Simulation summary

Q: What does PBEsol give for 2H-elemental silver?
A: The elastic tensor component C13 is 80.77 GPa, the elastic tensor component C33 is 195.7 GPa, the elastic tensor component C44 is 31.23 GPa, the Hill-averaged Poisson ratio is 0.362, the polycrystalline P-wave velocity is 3.910 km s⁻¹ and the speed of sound (shear waves, polycrystal) is 1.818 km s⁻¹.
When Ag (Fm-3m) is measured, the Poisson's ratio is 0.379 (298 K), the longitudinal speed of sound is 3.6 km/s (approximate) and the transverse speed of sound is 1.59 km/s (293 K, isotropic solid).

Q: What does PET-OMat-S (machine-learned potential) give for Zr₅C₂N₃ (space group C2/m, No. 12)?
A: The min. optical phonon freq. at Γ (imag. as negative) is 173.6 cm^-1.

Task: estimate the GFN1-xTB (tight binding) result for RuO2 (space group P42/mnm) (+2.4% biaxial strain in the (001) plane).
Answer: atomic volume 11 Å3/atom
In experiments on unstrained RuO2 (P42/mnm), the volume is 10.46 Å³/atom (diffraction).

Q: What does r²SCAN+D3(BJ)-ATM give for TiSnTe4 (space group P2/m) (+2% uniaxial strain along [010], other dimensions held)?
A: The N(E) within ~0.2 eV of EF is 0.405 states/eV per atom, the strain energy Es is 3.024 meV per atom and the uniaxial stress (+ tensile, − compressive) is 1.500 GPa.

Task: estimate the PBE result for a two-dimensional (2D) nanosheet of SnCdI₄.
Answer: formation energy per atom -0.7 eV/atom

Q: What does PBEsol give for MgNi2Ga (space group Fm-3m)?
A: The atomic volume is 12 Å3/atom.

Task: estimate the PBE0@PBE result for alpha-LiH₂N (space group I-4, No. 82) (sheared by +2.25% between the [001] and [110] axes).
Answer: theoretical minimum direct band gap 5.787 eV

Task: estimate the SevenNet-l3i5 (machine-learned potential) result for L12 NiPt₃ (space group Pm-3m, No. 221) ((001) biaxial strain, ε = +1%).
Answer: strain energy Es 2.047 meV per atom and mean biaxial stress (tension positive) 2.185 GPa

Q: What does PET-OMAD-S (machine-learned potential) give for NbAlPb₂O₆ (space group P4/mmm, No. 123) (ε_biax = +2% in the (100) plane, all other strains zero)?
A: The strain energy Es is 11.65 meV per atom and the mean biaxial stress (tension positive) is 7.273 GPa.

Q: What does r2SCAN give for wurtzite-stannite Cu₂MgSiSe₄ (-4.5% strain applied along the [100] axis)?
A: The atomic volume is 22 Å3/atom.
When unstrained Cu2MgSiSe4 (Pmn21) is measured, the volume is 21.98 Å³/atom (293 K, diffraction).

Q: What does PBEsol give for Sn₂Cu₃Ni₃ (space group R-3m, No. 166)?
A: The atomic volume is 13 Å3/atom.

Q: What does SevenNet-0+D3(BJ) (machine-learned potential) give for BaFCl (space group F-43m, No. 216) (under 4 GPa pressure)?
A: The elastic tensor component C11 is 76.76 GPa, the elastic tensor component C12 is 44.42 GPa and the elastic tensor component C44 is -9.50 GPa.

Task: estimate the MACE-MPA-0 (machine-learned potential) result for Co₃Fe₅B₄ (space group Cm, No. 8).
Answer: formation energy per atom -0.3 eV/atom

Task: estimate the MACE-MPA-0 (machine-learned potential) result for Sc₂BiTiO₆ (space group R32, No. 155).
Answer: atomic volume 13 Å3/atom

Q: What does PBE give for Zn₃PBi (space group Pmm2, No. 25)?
A: The N(E) within ~0.2 eV of EF is 0.249 states/eV per atom.

Task: estimate the r2SCAN result for CrNb₃N₄ (space group Imm2, No. 44) (under 12 GPa pressure).
Answer: atomic volume 10 Å3/atom